| compound | symmetry | system | method | remark | result | observed |
|---|---|---|---|---|---|---|
| gallium aluminum phosphide GaAlP<sub>2</sub> | P3m1, No. 156 | (11-20)-oriented surface, 7.7 Å thick layer | DFT (PBEsol) | - | electron affinity χ 4.0 eV | - |
| Hf8S11ClSe4 | P3m1 | - | rVV10 | doubtful | largest single-site spin moment (m<sub>max</sub>) 0.052 μ_B | - |
| Sn<sub>4</sub>S<sub>6</sub>TeSe | R3m, No. 160 | - | r2SCAN+rVV10 | doubtful: it includes the strain energy of another functional's geometry | energy relative to the composition-weighted average of Sn<sub>2</sub>S<sub>3</sub>Se and Sn<sub>2</sub>S<sub>3</sub>Te in their R-3m forms 4.257 meV/atom | - |
| TiGe<sub>2</sub>O<sub>6</sub> (001) surface | C2, No. 5 | 11.7 Å thick layer | DFT (PBE) | - | surface energy 0.7 J m⁻² | - |
| thallium indium aluminum bromide TlInAl<sub>2</sub>Br<sub>8</sub> | P-1, No. 2 | freestanding sheet, 2-layer-thick film | rev-vdW-DF2 | - | electron affinity χ 4.1 eV | - |
| titanium tin sulfide TiSn<sub>2</sub>S<sub>6</sub> | C2/m, No. 12 | freestanding sheet, 2-layer-thick film | GLLB-SC | - | hole conductivity effective mass (directional harmonic mean) 0.375 m₀ | - |
| In2Mn2O7 | Fd-3m | - | DFT (PBEsol) | - | a-axis length 9.713 Å | a = 9.708 Å |
| sodium cadmium tin telluride Na<sub>2</sub>CdSnTe<sub>4</sub> | I-42m, No. 121 | - | DFT-LDA | doubtful: it includes the strain energy of another functional's geometry | formation energy -0.5 eV atom⁻¹ | - |
| wurtzite GaN | - | - | DFT-LDA | - | theoretical VBM–CBM gap 1.7 eV | band gap 3.4 eV (bulk) |
| tantalum niobium phosphide TaNb<sub>2</sub>P<sub>3</sub> | Cc, No. 9 | - | WC | doubtful: it includes the strain energy of another functional's geometry | formation energy -1.1 eV atom⁻¹ | - |
| molybdenum telluride MoTe<sub>2</sub> | - | point defect Se<sub>Te</sub> in a sheet, substituted fraction x = 1/24 | DFT (PBEsol) | - | electron affinity χ 3.7 eV | - |
| Mg<sub>5</sub>Ag<sub>2</sub>Zn<sub>5</sub> intermetallic | Pm, No. 6 | - | DFT (PBE) | - | average DOS within approximately ±0.4 eV of the Fermi level 0.316 states/eV per atom | - |
| SiGeN2O | P21 | - | DFT (PBE) | - | a-axis length 5.409 Å; b-axis lattice constant 5.027 Å; c-axis lattice parameter 5.429 Å | - |
| B2 IrAl | Pm-3m | neutral H interstitial, 32-atom cell | optB88-vdW | doubtful | average DOS within approximately ±0.4 eV of the Fermi level 0.306 states/eV per atom | - |
| AlGa<sub>2</sub>PAs<sub>2</sub> (010) surface | Cm, No. 8 | 5.9 Å thick layer | PBEsol+D3(BJ) | - | valence band maximum below the vacuum level 5.3 eV | - |
| FeCoPtNi intermetallic | R3m, No. 160 | - | revPBE | - | magnetic moment 1.4 Bohr magnetons per atom | FeCoPtNi (alloy, Fm-3m): saturation moment per atom 1.452 μB (50 K, isothermal magnetization) |
| iron nickel thallium sulfide FeNiTlS<sub>2</sub> | I-4m2, No. 119 | - | SCAN | not the ground state | magnetic moment 0.6 Bohr magnetons per atom | - |
| MgZn3O4 | P3m1 | N substituting for O (site 4 of 4), 1 in 16 | r2SCAN+D4 | - | net magnetic moment of the simulation cell (spin only) 1 μ_B; largest single-site spin moment (m<sub>max</sub>) 0.421 μ_B | - |
| wurtzite InSb | - | - | r2SCAN+D3(BJ) | doubtful: it includes the strain energy of another functional's geometry | formation energy -0.2 eV atom⁻¹ | InSb (F-43m): formation enthalpy -30.5 kJ/mol (298.15 K) |
| tin carbide SnC | P6<sub>3</sub>mc, No. 186 | point defect In<sub>Sn</sub> (site 2 of 2), substituted fraction x = 1/16 | DFT (PBEsol) | - | a-axis length 3.554 Å; c-axis lattice parameter 11.65 Å; average nearest-neighbor distance at the 4-coordinate dopant site 2.212 Å; lattice volume change on a per-atom basis 0.172 % | - |
| hafnium cobalt nickel silicide HfCoNiSi<sub>2</sub> | P4/nmm, No. 129 | (100)-oriented surface, 7.4 Å thick layer | PET-OMat-S (machine-learned potential) | - | surface energy 2.3 J m⁻² | - |
| δ-Al<sub>3</sub>Pd<sub>2</sub> | P-3m1, No. 164 | point defect Ni<sub>Pd</sub>, substituted fraction x = 1/12 | DFT (PBE) | - | a-axis length 4.218 Å; c-axis lattice parameter 5.212 Å; average nearest-neighbor distance at the 11-coordinate dopant site 2.644 Å; lattice volume change on a per-atom basis -1.149 % | - |
| copper chromium selenide CuCrSe<sub>2</sub> | R3m, No. 160 | (11-20)-oriented surface, 7.3 Å thick layer | r2SCAN meta-GGA | doubtful: it includes the strain energy of another functional's geometry | surface energy 0.6 J m⁻² | - |
| PtSeTe (11-20) surface | P-3m1, No. 164 | 3.9 Å thick layer | DFT (PBE) | - | valence band maximum below the vacuum level 4.7 eV | - |
| SnGeO4 | Pmn21 | (100) surface, 7.7 Å film | PBEsol+D3(BJ) | - | electron affinity χ 6.3 eV | - |
| In2Al5AsSb3P3 | Cm | - | DFT (PBEsol) | doubtful | CBM effective mass 0.44 m₀ | - |
| bridgmanite (MgSiO<sub>3</sub>) | - | (001)-oriented surface, 7.1 Å thick layer | DFT-LDA | - | valence band maximum below the vacuum level 7.0 eV | - |
| BeGeP<sub>2</sub> | Cm, No. 8 | - | PET-OMat-S (machine-learned potential) | - | V/N 18 A^3/atom | - |
| CoCuAl<sub>2</sub> intermetallic | P4/mmm, No. 123 | (110)-oriented surface, 8.2 Å thick layer | DFT-LDA | doubtful | vacuum work function 4.8 eV | - |
| calcium palladium silicide CaPd<sub>2</sub>Si<sub>2</sub> | I4/mmm, No. 139 | (100)-oriented surface, 6.2 Å thick layer | DFT (PBEsol) | - | avg. NN distance r<sub>NN</sub> 2.515 Å; film thickness (nucleus to nucleus) 4.324 Å; min. internuclear distance 2.338 Å | - |
| BaSeO<sub>3</sub> (010) surface | P2<sub>1</sub>/m, No. 11 | 8.5 Å thick layer | r2SCAN meta-GGA | - | electron affinity χ 2.2 eV | - |
| Sr<sub>4</sub>InBi intermetallic | P4mm, No. 99 | - | r2SCAN meta-GGA | doubtful | average DOS within approximately ±0.4 eV of the Fermi level 0.669 states/eV per atom | - |